Computed values

According to DFT-r2SCAN, intermetallic Co₅Ga₄Al (P4/mmm, tetragonal) (+1.5% strain along [110], no Poisson relaxation) has a mean distance to the nearest neighbour of 2.458 Å, a shortest distance from Co to its first shell of neighbours of 2.453 Å and a longest distance from Co to its first shell of neighbours of 2.489 Å.
According to WC, Li₆AsBi (P6̄m2, hexagonal) has an elastic constant C33 of 76.70 GPa, an elastic constant C44 of 15.88 GPa, a Poisson's ratio (Hill average) of 0.183, a longitudinal speed of sound in a polycrystal of 4.062 km/s, a transverse speed of sound in a polycrystal of 2.531 km/s and an elastic Debye temperature of 312.7 K.
According to DFT-PBEsol, intermetallic TiAu₃ (Pm3̄m, cubic) has a bulk modulus of 158 GPa.
At the DFT-r2SCAN level, Sc₃AsSeS (Imm2, orthorhombic) (ε_biax = -0.5% in the (001) plane) shows a volume of 19.4 Å³/atom.
According to DFT-r2SCAN, MgZnC (P-43m) has a volume of 12.2 Å³/atom.
According to rev-vdW-DF2, SrAt₂ (P3̄m1, trigonal) (with the lattice vectors of CaAt₂) has an elastic constant C33 of 34.47 GPa, an elastic constant C44 of 10.38 GPa and a Poisson's ratio (Hill average) of 0.318.
According to HISS, Sr₂Sc₂O₅ (strontium scandium oxide) (P4/mmm, tetragonal) has an electron effective mass of 0.77 m_e.
At the HSEsol level, 1T-VSe₂ (P3̄m1, trigonal) shows a calculated band gap of 0.00 eV.
According to MACE-MPA-0 (machine-learned potential), Ir₃Si₄ (iridium silicide) (R3̄m, rhombohedral) has a volume of 15.4 Å³/atom.
At the r²SCAN+D3(BJ) level, Se₂S (P2₁, monoclinic) shows a volume of 26.9 Å³/atom.
According to r²SCAN+D3(BJ), ZrMo₂O₈ (zirconium molybdenum oxide) (P3̄m1, trigonal) (remark: doubtful: the cell is unstable against strain in DFT) has an elastic constant C11 of 85.46 GPa, an elastic constant C12 of 108.9 GPa, an elastic constant C13 of 25.07 GPa, an elastic constant C33 of 11.98 GPa and an elastic constant C44 of -13.26 GPa.
According to DFT-HSE06, Cs₂HgSe₂ (cesium mercury selenide) (C2/m, monoclinic) ((001) plane strained biaxially by +2.4%, remaining dimensions unchanged) has a calculated smallest direct gap of 2.534 eV. Experimentally, unstrained Cs2HgSe2 (Pbam) has an optical gap of 2.9 eV (powder, diffuse reflectance onset).
According to DD-r²SCANH, Ga4AlP5 (I-4m2) (at 1.5 GPa) (remark: doubtful) has a refractive index at 193 nm of 2.102.
At the DFT-PBEsol level, HgLi₂SiSe₃Te (Cc, monoclinic) shows a hole mass (harmonic mean over directions) of 0.586 m_e and an energy relative to the Cm order of -1.381 meV/atom.
According to B3LYP, stannite-type CdCu₂GeTe₄ (ε_biax = -1.2% in the (001) plane) has a calculated band gap of 0.93 eV.
According to r²SCAN-L, intermetallic TiAl₂ (Cmmm, orthorhombic) (under an applied pressure of 4.5 GPa) has a density of states within about 0.2 eV of the Fermi level of 0.416 states/eV per atom.
At the MACE-MPA-0 (machine-learned potential) level, intermetallic Y₃Pd₂Al₇ (R3̄m, rhombohedral) (under uniaxial strain of +1% in the [0001] direction) shows an energy relative to the unstrained cell of 0.809 meV/atom and a uniaxial stress, positive in tension of 1.343 GPa.
At the PET-OMAD-S (machine-learned potential) level, Ag5Mg3 (C2/m) shows a shear modulus (Hill average) of 28.64 GPa, a Young's modulus (Hill average) of 76.50 GPa, a Poisson's ratio (Hill average) of 0.336, a longitudinal speed of sound in a polycrystal of 3.969 km/s, a transverse speed of sound in a polycrystal of 1.975 km/s and an elastic Debye temperature of 255.1 K.
According to DFT-HSE06, intermetallic MoIrRu₃Ni₃ (P4̄m2, tetragonal) has a calculated band gap of 0.00 eV.
At the DFT-PBEsol level, BaCa5O6 (C2/m) (+3% biaxial strain in the (001) plane) (remark: doubtful) shows an electron effective mass of 0.56 m_e.
According to SCAN, TiNi4Au (F-43m) (at 7.5 GPa) has a density of states within about 0.2 eV of the Fermi level of 0.590 states/eV per atom.
At the DFT (LDA) level, Pb₂Sb₂S₃Po₂ (P3̄m1, trigonal) shows a formation energy of -0.35 eV/atom.
According to DFT-PBEsol, CuZnAlSe₃ (copper zinc aluminum selenide) (Cm, monoclinic) has a formation energy of -0.58 eV/atom.
According to B3PW91, MgTaVO6 (Cm) has a calculated smallest direct gap of 4.324 eV.